Computed values

RbC8 [Fddd], at 8 GPa; PBE; volume: 12.0 Å3/atom
MgCo6Si6 [P6/mmm]; PBEsol; volume: 11.6 Å3/atom
ZrSiO4 [P-3m1]; HSE06; calculated band gap: 5.34 eV [experiment: ZrSiO4 (amorphous): band gap = 6.0 eV]
TiVP2S6, sheet, +1.6% biaxial strain in its plane; LDA; mean NN distance: 2.136 Å; vertical height h between the lowest and highest atoms: 3.062 Å; minimum first-shell coordination distance d_min of V: 2.419 Å; maximum first-shell V–neighbour separation r_max: 2.419 Å
InGaP2 [Pmn21], +2% uniaxial strain along [100]; MACE-MPA-0+D3(BJ) (machine-learned potential); volume: 23.2 Å3/atom
Mg3ZnSe4 [Cm]; PBE; harmonic average of the effective mass of holes over crystal directions: 0.450 m_0; G_VRH: 17.54 GPa; VRH-averaged elastic modulus E: 46.86 GPa; ν_VRH: 0.336; longitudinal wave speed cL in a polycrystal: 4.429 km/s
SnGeO4 [C2/m]; PBE; electron effective mass m*: 0.42 m_0
ZrSe2, 2D slab; r²SCAN; IP: 6.01 eV
InSb; LDA (remark: without LO-TO splitting); highest Γ-point phonon frequency: 178 cm^-1 [experiment: highest zone-centre phonon = 179.5 cm⁻¹ (300 K, THz-TDS and far-FTIR reflectivity)]
berlinite AlPO4, +2.4% shear strain between [1-100] and [11-20]; HSE06@PBE; calculated band gap: 7.45 eV [experiment: unstrained AlPO4 (phase not stated): optical gap = 8.1 eV]
WMoS2Te2 [P3m1]; rVV10; lattice parameter along the a axis: 3.400 Å; unit-cell parameter c: 13.23 Å; volumetric mass density: 7.509 g/cm3; mean NN distance: 2.560 Å
Sc4YAlN6 [C2]; r²SCAN (remark: doubtful); electron effective mass m*: 0.29 m_0